Simulation summary

Q: What does LDA give for orthorhombic BN (boron nitride) [Fmm2]?
A: The calculated smallest valence-to-conduction band gap at the same k-point is 4.412 eV.
In the lab, BN (hexagonal layered, P63/mmc) shows a smallest direct gap of 6.36 eV (film, 300 K, photocurrent excitation spectroscopy).

Task: estimate the HSE06 result for tetragonal ordered Ga₀.₈Al₀.₂N [I-4m2].
Answer: calculated smallest valence-to-conduction band gap at the same k-point 3.211 eV
As measured, Ga0.8Al0.2N (alloy, P63mc) has an optical gap of 3.88 eV (film, 298 K, n-type, on sapphire, transmission cut-off near 320 nm, optical transmission).

Q: What does PET-OMAD-S (machine-learned potential) give for trigonal PtCuAl₃ [P3m1] (biaxial ε∥ = +1%, (0001) plane)?
A: The lowest q = 0 optical phonon frequency ν_opt (minus sign if imaginary) is 100.2 cm^-1.

Task: estimate the PBE result for cubic Fe (iron) [Fm-3m] (remark: doubtful).
Answer: bulk modulus B0 287 GPa
In the lab, Fe (Im-3m) shows a bulk modulus of 173 GPa (single crystal, from single-crystal elastic constants).